{"compound": "Ruddlesden-Popper strontium orthostannate", "space_group": "I4/mmm, #139", "system": "-0.8% equibiaxial strain in (110)", "method": "HSE06@PBE", "calculated band-gap energy [eV]": 4.57, "observed": "unstrained Sr2SnO4 (Cmce): optical gap 4.6 eV (roughly, at an unstated temperature, by optical absorption)"}